orthorhombic ordered Sn0.75Si0.25O2 in Immm
functional: rigid-ion Morse (force field)
volume: 11.1 Å³ per atom

monoclinic ZrHf5C5N in Cm
functional: PET-MAD-S 1.6 (machine-learned potential)
volume: 12.5 Å³ per atom

NaCl-type strontium selenide
functional: PBEsol+D3(BJ)
volume: 28.7 Å³ per atom
measured: volume = 30.23 Å³/atom (diffraction)

nickeline (nickel arsenide) in P63/mmc
functional: PBEsol
volume: 14.0 Å³ per atom
measured: volume = 14.07 Å³/atom (diffraction)

HgCdSTe in P3m1
functional: Stillinger-Weber (force field)
volume: 29.0 Å³ per atom

TaSnSe4 in C2/m
functional: PBE+D3(BJ)
volume: 23.4 Å³ per atom

orthorhombic ordered Ge0.375Si0.625 in Amm2
functional: PET-MAD-S 1.6 (machine-learned potential)
volume: 21.1 Å³ per atom

Sc2InN3 in I4/mmm
functional: PBE+rVV10L
volume: 12.0 Å³ per atom

monoclinic InGa5AsSb5 in Cm
functional: PBE
volume: 29.9 Å³ per atom

orthorhombic barium strontium bismuth antimonide (Ba2Sr2BiSb) in Imm2
functional: SevenNet-0 (machine-learned potential)
volume: 42.4 Å³ per atom

monoclinic ordered Mg0.8Zn0.2O in C2/m
functional: SevenNet-l3i5+D3(BJ) (machine-learned potential)
volume: 9.4 Å³ per atom

monoclinic InGa2Al3As5P in Cm
functional: PBEsol
volume: 23.1 Å³ per atom

Ga8P7Sb in Cm
functional: PBE+D3(BJ)
volume: 21.5 Å³ per atom

zinc-blende ZnO
functional: MACE-MPA-0+D3(BJ) (machine-learned potential)
volume: 12.2 Å³ per atom
measured: ZnO (P63mc): volume = 11.90 Å³/atom (293 K, diffraction)

cubic CaTiO3 in Pm-3m
functional: AM05+U
volume: 11.6 Å³ per atom
measured: CaTiO3 (Pnma): volume = 11.18 Å³/atom (298 K, diffraction)

Zn2SeS in P-4m2
functional: Stillinger-Weber (force field)
volume: 21.5 Å³ per atom

tetragonal scandium hafnium nitride (ScHf4N5) in I4/m
functional: PBE
volume: 11.6 Å³ per atom

ZrSiO4 in I-4m2
functional: PBEsol
volume: 23.4 Å³ per atom
measured: ZrSiO4 (I41/amd): volume = 10.86 Å³/atom (diffraction)

monoclinic AgBi2S3Br in P21/m
functional: SevenNet-l3i5 (machine-learned potential)
volume: 24.9 Å³ per atom

orthorhombic ordered Sn0.5Si0.5O2 in Cmmm
functional: PBEsol
volume: 10.0 Å³ per atom

triclinic ordered Si0.5Ge1.5N2O in P1
functional: PBEsol
volume: 13.3 Å³ per atom

rhombohedral titanium chromium carbide (TiCrC2) in R-3m
functional: PBEsol
volume: 8.9 Å³ per atom

Pt6SeS5Te6 in P31m
functional: PBE+D3(BJ)
volume: 20.4 Å³ per atom

trigonal CSi3 in P3m1
functional: PBEsol
volume: 14.5 Å³ per atom

trigonal Cs3BiAs2F18 in P-3
functional: PET-MAD-S 1.6 (machine-learned potential)
volume: 17.7 Å³ per atom

greenockite (cadmium sulfide)
functional: Stillinger-Weber (force field)
volume: 24.8 Å³ per atom
measured: volume = 25.12 Å³/atom (diffraction)

cubic Mg3Sb2P4 in P-43m
functional: PET-MAD-S 1.6 (machine-learned potential)
volume: 25.0 Å³ per atom

Ga2Al2PAs3 in R3m
functional: MACE-MPA-0 (machine-learned potential)
volume: 22.8 Å³ per atom

hexagonal Mg2PBr in P-6m2
functional: PET-OMAD-S+D3(BJ) (machine-learned potential)
volume: 23.3 Å³ per atom

orthorhombic ordered BiSI0.5Cl0.5 in Pmn21
functional: r2SCAN+D3(BJ)
volume: 28.4 Å³ per atom

orthorhombic AlBN2 in Pmc21
functional: r²SCAN
volume: 8.0 Å³ per atom

orthorhombic yttrium tantalum oxide (Y3TaO7) in Cmcm
functional: MACE-MPA-0+D3(BJ) (machine-learned potential)
volume: 13.3 Å³ per atom
measured: Y3TaO7 (C2221): volume = 13.17 Å³/atom (diffraction)